DFT results

Rb₄ZnSb₂ (space group #166); GGA-PBEsol; cell volume per atom: 46 Å3/atom
ordered In₀.₇₅Ga₀.₂₅As (space group #25); HSE06 hybrid DFT; cell volume per atom: 27 Å3/atom
ordered Ca₂NBr₀.₅I₀.₅ (space group #166); HSE06 hybrid DFT; cell volume per atom: 22 Å3/atom
Al2BiSbO8 (space group Immm); DFT-LDA; cell volume per atom: 11 Å3/atom
ordered GaP₀.₄As₀.₆ (space group #119); PBEsol+D3(BJ); cell volume per atom: 21 Å3/atom
HgCd3Te4 (space group Amm2); GGA-PBEsol; cell volume per atom: 34 Å3/atom
InGaAlAs₃ (space group #25); GGA-PBEsol; cell volume per atom: 24 Å3/atom
Cr₃Si (trichromium silicide) (space group #225), under uniaxial strain of +0.8% in the [001] direction; r2SCAN-L (remark: doubtful); cell volume per atom: 12 Å3/atom; vs measured: unstrained Cr3Si (Pm-3n): volume = 11.81 Å³/atom (diffraction)
Li₃WO₃F₃ (space group #146); Hartree-Fock; cell volume per atom: 10 Å3/atom
TiW₄ (space group #2); GGA-PBEsol; cell volume per atom: 16 Å3/atom
TiNbMo3 (space group R3m); OFR2; cell volume per atom: 16 Å3/atom
Y₂NiAg (space group #38); PET-OMat-S (machine-learned potential); cell volume per atom: 23 Å3/atom
FePd (iron palladium) (space group #141), (001) biaxial strain, ε = +0.5%; HSE06 hybrid DFT; cell volume per atom: 14 Å3/atom
ordered Cd₀.₅Hg₀.₅S (space group #115), external pressure of 4 GPa; r2SCAN-L; cell volume per atom: 25 Å3/atom
Al₂CO (aluminium monoxycarbide) (space group #122); r2SCAN meta-GGA; cell volume per atom: 11 Å3/atom
YLu₃C₂F₄ (space group #8); GGA-PBEsol (remark: doubtful: two programs disagree under PBEsol); cell volume per atom: 16 Å3/atom